antifluorite dipotassium telluride by TASK -> theoretical smallest valence-to-conduction band gap at the same k-point 4.753 eV
monoclinic ordered Cd0.75Zn0.25S in Pm, no. 6, same cell size and shape as Cd3ZnSe4 by GLLB-SC -> theoretical smallest valence-to-conduction band gap at the same k-point 2.085 eV
trigonal ordered In0.25Ga0.75Sb0.75As0.25 in P3m1, no. 156 by PBEsol0 (remark: doubtful: the run may have ended in a false, metastable or unconverged electronic or spin state) -> theoretical smallest valence-to-conduction band gap at the same k-point 0.603 eV
tetragonal ordered PbHf0.5Ti0.5O3 in P4mm, no. 99 by DFT (PBE) -> theoretical smallest valence-to-conduction band gap at the same k-point 2.849 eV
K5SrCaP3 in I-4m2 by SCAN -> theoretical smallest valence-to-conduction band gap at the same k-point 0.768 eV
Cu2O in Pn-3m, +0.75% biaxial strain in the (001) plane by DFT (PBEsol) -> theoretical smallest valence-to-conduction band gap at the same k-point 0.511 eV; vs experiment: unstrained Cu2O (Pn-3m): band gap 2.2 eV (0 K)
In6P5N in P31m by hybrid DFT (HSE06) -> theoretical smallest valence-to-conduction band gap at the same k-point 0.727 eV
orthorhombic ordered In0.5Al0.5As0.5P0.5 in Pmm2, no. 25, -3% equibiaxial strain in (001) by PBE0 -> theoretical smallest valence-to-conduction band gap at the same k-point 2.572 eV
hexagonal caesium iodide in P6_3/mmc, no. 194, pressurized to 1 GPa by PBE0 -> theoretical smallest valence-to-conduction band gap at the same k-point 5.590 eV; vs experiment: CsI (Pm-3m) at ambient pressure: band gap 6.2 eV
tetragonal titanium(IV) oxide in I-42d, no. 122, same cell size and shape as SnO2 by DFT (PBE) -> theoretical smallest valence-to-conduction band gap at the same k-point 3.446 eV; vs experiment: unstrained TiO2 (anatase, I41/amd): smallest direct gap 3.5 eV
rhombohedral dialuminum trisulfide in R-3c, no. 167 by GW (G0W0@PBE) -> theoretical smallest valence-to-conduction band gap at the same k-point 3.861 eV; vs experiment: Al2S3 (α, P61): band gap 4.1 eV (300 K)
wurtzite magnesium selenide in P6_3mc, no. 186, applied [0001]–[11-20] shear of +5.4% by GLLB-SC -> theoretical smallest valence-to-conduction band gap at the same k-point 4.859 eV; vs experiment: unstrained MgSe (zinc blende, F-43m): band gap 4.05 eV (300 K)
ordered Sn0.5Ge0.5S0.25Se0.75, 2D sheet, in-plane εxx = εyy = +0.5% by HSEsol -> theoretical smallest valence-to-conduction band gap at the same k-point 1.575 eV
anti-K2NiF4-type Ca4OP2, applied [001]–[110] shear of +2.25% by DFT (PBEsol) -> theoretical smallest valence-to-conduction band gap at the same k-point 1.377 eV
monoclinic GeO8TiZr2 in Cm, no. 8, -2.4% equibiaxial strain in (010) by DFT (LDA) -> theoretical smallest valence-to-conduction band gap at the same k-point 2.982 eV
WMoS4, sheet, +1.5% uniaxial strain in its plane, at right angles to a shortest lattice vector, other dimensions held by GFN1-xTB (tight binding) -> theoretical smallest valence-to-conduction band gap at the same k-point 1.652 eV
orthorhombic lithium metagermanate in Cmc2_1, no. 36, +1% equibiaxial strain in (010) by HSE06@PBE -> theoretical smallest valence-to-conduction band gap at the same k-point 5.392 eV; vs experiment: unstrained Li2GeO3 (Cmc21): optical gap 6.0 eV
SnZnTe2, sheet, +1.5% biaxial strain in its plane by DFT (PBE) -> theoretical smallest valence-to-conduction band gap at the same k-point 1.180 eV
hexagonal boron nitride in P-6m2, no. 187 by GLLB-SC -> theoretical smallest valence-to-conduction band gap at the same k-point 7.539 eV; vs experiment: BN (hexagonal (h-BN), P63/mmc): smallest direct gap 6.45 eV (film, doped, 300 K, photocurrent excitation spectroscopy)
CdZnW2O8 in P2, +3% biaxial strain in the (010) plane, other dimensions held by HSE06@PBE -> theoretical smallest valence-to-conduction band gap at the same k-point 4.764 eV
zincblende gallium mononitride, +1% equibiaxial strain in (110) by r²SCAN+D4 -> theoretical smallest valence-to-conduction band gap at the same k-point 2.027 eV; vs experiment: unstrained GaN (zincblende, F-43m): band gap 3.3 eV (0 K, direct)
orthorhombic O6PbSnSrTi in Pmmm, no. 47, pressurized to 2.5 GPa by PW91 -> theoretical smallest valence-to-conduction band gap at the same k-point 2.800 eV
alpha-SnSe in Pnma by DFT (PBE) -> theoretical smallest valence-to-conduction band gap at the same k-point 0.691 eV; vs experiment: smallest direct gap 1.05 eV (orthorhombic layered Pmcn, 300 K, polarised white-light reflection/transmission)
rhombohedral sodium hexafluoroarsenate(V) in R-3, no. 148 by PBE+D4 -> theoretical smallest valence-to-conduction band gap at the same k-point 4.639 eV